[r2SCAN+rVV10] 1T-SiTe2: heat of formation = 0.04 eV/atom
[r²SCAN] Mg3BaSiN4 (I41/a, tetragonal): heat of formation = -1.13 eV/atom
[r2SCAN+rVV10] (BixAs1−x)2Te3 (x = 0.9) (R-3m, rhombohedral), statistically disordered mixed crystal: heat of formation = -0.24 eV/atom
[r²SCAN] Sc4SeS3 (Cmmm, orthorhombic): heat of formation = -2.04 eV/atom
[r²SCAN] charge-ordered Co2YBaO5: heat of formation = -2.36 eV/atom [experiment: Co2YBaO5 (P4/mmm): formation enthalpy -2044 kJ/mol (with 5.018 oxygen atoms per formula unit, at 298 K, by solution calorimetry)]
[r2SCAN+rVV10] PaTl2NaBr8 (P2/m, monoclinic): heat of formation = -1.35 eV/atom
[r²SCAN] ZrxHf1−xVSi (x = 0.25) (P4/nmm, tetragonal), statistically disordered mixed crystal: heat of formation = -0.79 eV/atom
[r²SCAN] CaxMg1−xO (x = 0.369) (Fm-3m, cubic), statistically disordered mixed crystal: heat of formation = -2.96 eV/atom
[r²SCAN] skutterudite CoP3: heat of formation = -0.51 eV/atom [experiment: formation enthalpy -48.9 kcal/mol (298 K)]
[r²SCAN] SrFe2OSe2 (Pmmn): heat of formation = -1.38 eV/atom
[r2SCAN+rVV10] GexCr1−xTe (x = 0.633) (R3m, rhombohedral), statistically disordered mixed crystal: heat of formation = -0.12 eV/atom
[r²SCAN] BaAl2O7B2 (R32, rhombohedral): heat of formation = -3.06 eV/atom